Calculated properties

crystal, symmetry, system, observed, theory, remark, result
ZrAg3, P63/mmc, -, -, AM05, -, density of electronic states g(E) within roughly 0.2 eV on either side of the Fermi level 0.834 states/eV per atom
CaLiSn, I4/mmm, -, -, r2SCAN, -, mass per unit volume 3.523 g/cc; average distance from each atom to its closest neighbor 2.928 angstrom; lattice parameter along the a axis 4.690 angstrom; c-axis lattice parameter 14.20 angstrom; average distance from the Sn site to its 9 nearest neighbors 3.083 angstrom
Sr4MgSe5, R-3m, -, -, PET-OMAD-S (machine-learned potential), -, ΔEf -1.89 eV per atom
3R-CuInO2, -, +0.75% strain applied along the [11-20] axis, unstrained CuInO2 (R-3m): volume 13.60 Å³/atom (diffraction), r2SCAN, -, average volume per atom 13.7 Å^3/atom
KRhO2, P-3m1, -, -, MACE-MPA-0 (machine-learned potential), -, ΔEf -1.12 eV per atom
CaIn4Sb2, C2/m, -, -, HSE12, -, calculated electronic band gap 0.00 eV
Ta5V, Cmmm, +2.25% biaxial strain in the (010) plane, -, r2SCAN, -, density of electronic states g(E) within roughly 0.2 eV on either side of the Fermi level 1.415 states/eV per atom; strain-induced change in total energy 12.34 meV atom⁻¹; mean in-plane normal stress in the tension-positive convention 4.844 GPa
CaMgAu2Ga, I-4m2, -, -, MACE-MPA-0 (machine-learned potential), -, average volume per atom 21.7 Å^3/atom
CsZnAs, P6_3/mmc, -, -, r2SCAN, -, average volume per atom 30.8 Å^3/atom
Ni2CoGa, F-43m, -, -, r2SCAN, -, lowest zone-center optical phonon frequency (negative if imaginary) 201.6 cm⁻¹
La2AgGa3, P3m1, -, -, PBEsol, -, elastic modulus C33 75.47 GPa; elastic modulus C44 51.33 GPa; Poisson's ratio (Voigt–Reuss–Hill average) 0.272; polycrystalline longitudinal sound velocity 4.049 km s⁻¹; transverse elastic wave velocity in the polycrystal 2.265 km s⁻¹; θD from the mean sound velocity 263.8 K
rutile SnO2, P42/mnm, -1.2% uniaxial strain along [100], unstrained SnO2 (P42/mnm): band gap 3.6 eV (bulk), HSE06, -, calculated electronic band gap 2.89 eV
Mg2ZnN2, C2/m, -, -, r2SCAN, -, ΔEf -0.60 eV per atom
AuSbS3, Cmc2_1, -, -, HISS, -, calculated minimum direct band gap 1.564 eV
TiSSe, Pnma, -, -, PBEsol, -, θD from the mean sound velocity 233.6 K
In2Ga5As7, R3m, -, -, LDA, doubtful: it includes the strain energy of another functional's geometry, ΔEf -0.27 eV per atom
Cs4H4TeSSe2, Cm, -, -, rMS-RPBEl, doubtful: it relaxed to a cell whose proportions differ from the given one's by over 8%, directional harmonic mean hole mass ⟨1/mh*⟩⁻¹ 1.569 m0; energy relative to the composition-weighted average of Cs2H2SSe and Cs2H2TeSe in their P1 forms 0.344 meV atom⁻¹
Ti2TaRh, P4/mmm, -, -, PET-OMat-S (machine-learned potential), -, lowest zone-center optical phonon frequency (negative if imaginary) 119.4 cm⁻¹
Ga2BiPO8, Cmmm, -, -, PBEsol+D3(BJ), -, calculated electronic band gap 0.00 eV
V4WRu, P4/mmm, -, -, HSE06, -, calculated electronic band gap 0.00 eV
CdZnAlIn3O8, R3m, -, -, r2SCAN, -, maximum zone-centre vibrational frequency of the computational cell 680.5 cm⁻¹
V4CrFe, P4/mmm, +1% biaxial strain parallel to (001), -, PBEsol+DMFT, -, largest screened d-shell local moment in the paramagnetic phase 0.209 μB; largest equal-time local magnetic moment of any d shell 1.939 μB; effective mass enhancement 1.283
Ca3GeF2, Cmcm, -, -, PBE0, -, average volume per atom 21.7 Å^3/atom
Mg2PtGaO6, R3, -, -, HSE06, -, ΔEf -1.63 eV per atom
CuSnSeS2, C2/m, on the lattice of PdSnSeS2, -, r²SCAN+rVV10, -, average distance from each atom to its closest neighbor 2.369 angstrom; average distance from the Cu site to its 4 nearest neighbors 2.373 angstrom
Sr2CdO3, Immm, -, -, r2SCAN, -, average volume per atom 15.7 Å^3/atom
orthorhombic MoO3, -, -, band gap 3.2 eV (orthorhombic alpha-MoO3), HSE12s+SOC, -, calculated electronic band gap 1.09 eV
Mg2ZnAl6, C2/m, -, -, HSE06, -, calculated electronic band gap 0.00 eV
CaMgZn2Al, I-4m2, -, -, PET-OMat-S (machine-learned potential), -, lowest zone-center optical phonon frequency (negative if imaginary) 105.8 cm⁻¹
Cs2PoBrCl5, I4mm, +3% biaxial strain parallel to (100), -, r²SCAN+D3(BJ)-ATM, without LO-TO splitting, ω_max(Γ) 276 cm⁻¹
Ca2PdAu, Fm-3m, -0.5% biaxial strain parallel to (110), -, PBEsol, -, lowest zone-center optical phonon frequency (negative if imaginary) 55.83 cm⁻¹
Sr2Si3Al5, P-4m2, -, -, PBEsol, -, intrinsic resistivity at 300 K 27.6 uOhm cm